DFT results

Formula  Space group  System  Functional  Remark  Electron affinity [eV]  experiment
OsTe2  Pnnm  (010) surface, 6.4 Å film  PBEsol  -  4.7  -
(112̄0) Ba₂AuO₂I surface  No. 166  4.3 Å thick film  sX-LDA  -  1.5  -
(100) ordered InSe₀.₅S₀.₅ surface  No. 31  10.1 Å thick film  PBEsol  -  4.5  -
(100) ordered Ga₀.₅Al₀.₅Sb surface  No. 31  4.3 Å thick film  MS1  -  3.8  -
ZrSe₂  No. 186  atomically thin sheet, 2 ML  r2SCAN+D3(BJ)  doubtful  5.2  ZrSe2 (P-3m1): electron affinity 5.02 eV ((001) face, photoemission threshold minus known band gap)
(112̄0) ordered Cd₀.₄Zn₀.₆Se surface  No. 160  6.1 Å thick film  SOGGA  -  3.9  -
ZrBrCl  No. 160  atomically thin sheet, 2 ML  r2SCAN+D3(BJ)  doubtful  3.4  -
(112̄0) SnGe₃Se₃Te surface  No. 160  10.1 Å thick film  HSE06  -  4.0  -
(112̄0) Pb₂Cd₂SnSe₅ surface  No. 166  6.3 Å thick film  r2SCAN  -  4.4  -
CaYO2Cl  C2/m  (010) surface, 7.9 Å film  TM  -  1.8  -
(010) HgZnSSe surface  No. 6  18.1 Å thick film  r2SCAN  -  4.6  -
(100) ordered Mg₀.₇₅Zn₀.₂₅O surface  No. 129  6.0 Å thick film  r2SCAN+rVV10  -  3.0  -
(110) Ag₂O₃ surface  No. 43  12.1 Å thick film  PBEsol  -  6.1  -
PdPS  No. 60  atomically thin sheet, 1-layer slab  HSE06+D3  -  4.2  -
LiCrBr₄  No. 10  atomically thin sheet, 2 ML  r2SCAN  -  5.4  -
(100) InAl₂AsSb₂ surface  No. 44  10.8 Å thick film  HSE06  -  4.1  -